MnFeCo<sub>4</sub>Ni<sub>2</sub> (space group P3m1), superlattice with 2/2 periodicity
functional: GGA-PBEsol
density of states within about 0.4 eV of the Fermi level: 1.228 states/eV per atom
spin polarisation near the Fermi level: -21.48 %
largest spin moment on one atom: 2.253 μB

Li2MgAg (space group P4/mmm), 1 + 1 superlattice
functional: vdW-DF
remark: doubtful: it relaxed to a cell whose proportions differ from the given one's by over 8%
volume: 18.1 Å³/atom

AlGaSb2 (space group P3m1)
functional: WC
remark: doubtful: it includes the strain energy of another functional's geometry
energy of formation: -0.11 eV/atom

Zr2SO (space group P-6m2)
functional: r²SCAN
energy of formation: -2.14 eV/atom

tungsten digermanide (WGe<sub>2</sub>) (space group I4/mmm)
functional: GGA-PBE
density of states within about 0.4 eV of the Fermi level: 0.287 states/eV per atom

bismuth trisulfide (Bi<sub>2</sub>S<sub>3</sub>), freestanding sheet, bilayer, 0° twist, S over deeper-lying S
functional: r²SCAN+D3(BJ)
ionization energy: 6.36 eV

alpha-germanium
functional: Tersoff (force field)
volume: 22.6 Å³/atom
lab value: volume = 22.63 Å³/atom (298 K, diffraction)

Al<sub>2</sub>SeS, freestanding sheet, 2L, parallel, top-layer Se over bottom-layer Al
functional: PBE+D3(BJ)
remark: doubtful
ionization energy: 5.87 eV

molybdenum(IV) sulfide (MoS<sub>2</sub>), freestanding sheet
functional: HSE
calculated smallest direct gap: 2.287 eV

PdPtNi<sub>2</sub>Zn<sub>4</sub> (space group Pmmm), superlattice with 1/1 periodicity
functional: GGA-PBE
density of states within about 0.4 eV of the Fermi level: 0.312 states/eV per atom
shear modulus (Hill average): 59.11 GPa
Young's modulus (Hill average): 156.9 GPa

Ga4N2AsP (space group Pm), 1 + 1 superlattice
functional: GGA-PBEsol
volume: 15.8 Å³/atom

InGaTe2, sheet, two layers, parallel, Te over a hollow
functional: r²SCAN+D4
remark: doubtful
ionization energy: 5.07 eV